r²SCAN predicts that S substituting for Br in a sheet of NiBr2 (1 in 24) (remark: doubtful) has a work function Φ of 6.2 eV. DFT-LDA predicts that the (110) face of Li-Pd-In compound Li₂PdIn in F4̄3m, cubic (6.7 Å thin film) has a work function Φ of 3.7 eV. GGA-PBEsol gives a (112̄0)-oriented hexagonal molybdenum phosphide surface (8.1 Å thin film) a work function Φ of 4.6 eV. revPBE predicts that the (010) face of iron nickel boride (FeNiB₂) in Pmn2₁, orthorhombic (5.1 Å thin film) has a work function Φ of 4.1 eV. GGA-PBE predicts that the (010) face of W-Mo compound WMo in Cmmm, orthorhombic (4.5 Å thin film) has a work function Φ of 4.5 eV. GGA-PBE gives I substituting for S in a sheet of TaS2 (1 in 24) (remark: doubtful) a work function Φ of 5.8 eV. PW91 predicts that the (11-20) surface of InScNBi in P3m1 (5.3 Å film) (remark: doubtful: the cells may differ in a second way, such as a distortion that only some of them made, so their differences needn't come from the stated change) has a work function Φ of 3.4 eV. GGA-PBEsol predicts that the (11-20) surface of AuCuSnBi in P3m1 (4.4 Å film) has a work function Φ of 4.4 eV. GGA-PBEsol predicts that the (100) face of Ir-Ni-Ga-Bi compound IrNiGaBi in Pmn2₁, orthorhombic (5.9 Å thin film) has a work function Φ of 4.6 eV. GGA-PBE predicts that a (0001)-oriented dhcp cobalt surface (6.0 Å thin film) has a work function Φ of 5.0 eV. Measurements on Co (hcp, P63/mmc) find a work function of 5.1 eV ((0001) face, 300 K, photoemission). GGA-PBEsol gives the (110) surface of TiNbRu2 in Fm-3m (6.6 Å film) a work function Φ of 4.6 eV. r²SCAN predicts that the (001) face of iron monoboride (FeB) in Cmcm, orthorhombic (8.9 Å thin film) (remark: doubtful) has a work function Φ of 4.9 eV. In experiments on FeB (Pnma), the work function is 3.6 eV. GGA-PBE gives a (001) film of CoAl6 (about 13 Å thick, with Ga for the outermost Al) a work function Φ of 4.1 eV. GGA-PBE gives a (100)-oriented K₂PbPCl surface in Cmmm, orthorhombic (6.5 Å thin film) a work function Φ of 2.7 eV. RPBE gives the (001) surface of WMo6 in C2/m (5.2 Å film) a work function Φ of 3.1 eV. vdW-DF-C09 gives oxygen on a lattice site (OP) in a sheet of phosphorus (P) (+0.8% in-plane biaxial strain, 1 in 32 substituted) (remark: doubtful) a work function Φ of 4.8 eV. rev-vdW-DF2 predicts that an ultrathin sheet of CoNiAsI in P3m1, trigonal (4-layer) (remark: doubtful) has a work function Φ of 3.9 eV. WC gives a film, in (100) orientation, of sodium zinc antimonide (NaZnSb) (with a thickness of about 11 Å) a work function Φ of 3.5 eV. GGA-PBE gives the (112̄0) face of zirconium molybdenum nitride (Zr₃MoN₄) in P6̄m2, hexagonal (4.7 Å thin film) a work function Φ of 3.6 eV. GGA-PBEsol predicts that the (010) surface of TaNb2N3 in Amm2 (8.8 Å film) has a work function Φ of 4.3 eV. GGA-PBEsol predicts that a film, in (010) orientation, of Ta-Nb compound TaNb (thickness ≈ 14 Å, indexed as {110} in the underlying cubic cell) has a work function Φ of 4.7 eV. GGA-PBEsol predicts that the (101̄0) face of dihafnium sulfide (Hf₂S) in P6₃/mmc, hexagonal (11.6 Å thin film) has a work function Φ of 4.0 eV. GGA-PBEsol gives the (010) face of sodium superoxide (NaO₂) in Pnnm, orthorhombic (13.9 Å thin film) a work function Φ of 4.8 eV. PBE+D3(BJ) gives an ultrathin sheet of hafnium tin selenide (HfSnSe₄) in C2/m, monoclinic (1L) a work function Φ of 5.8 eV. DFT-LDA predicts that the (110) face of monteponite (cadmium oxide) (6.8 Å thin film) has a work function Φ of 5.0 eV. rev-vdW-DF2 gives an ultrathin sheet of carbon (C) in R3̄m, rhombohedral (3-layer) (remark: doubtful) a work function Φ of 4.4 eV. Experimentally, C (graphene monolayer, P63/mmc) has a work function of 4.4 eV (monolayer, UPS). GGA-PBE predicts that a (001)-oriented pyrite-type palladium diselenide surface (6.2 Å thin film) has a work function Φ of 5.1 eV. Experiment gives PdSe2 (puckered pentagonal layered, Pbca) a work function of 4.88 eV (film, 20 layers, Kelvin probe force microscopy). PBE+D3(BJ) predicts that an ultrathin sheet of TaSSe in P6₃mc, hexagonal (4-layer) (remark: doubtful) has a work function Φ of 5.5 eV. DFT-LDA gives a film, in (010) orientation, of Mg-Al compound MgAl₅ (film thickness ~7 Å, {110}-oriented with respect to the parent cubic axes, In in place of the outermost Al) a work function Φ of 4.0 eV. AM05 gives the (001) surface of MnP-type NiSi in Pnma (8.4 Å film) a work function Φ of 4.3 eV. In the lab, NiSi (Pnma) shows a work function of 4.84 eV (approximate value). r²SCAN gives the (010) surface of Pb6SeS5 in C2/m (6.4 Å film) a work function Φ of 4.4 eV. GGA-PBE predicts that the (010) face of tantalum vanadium phosphide (TaVP₂) in Imm2, orthorhombic (9.9 Å thin film) has a work function Φ of 4.8 eV.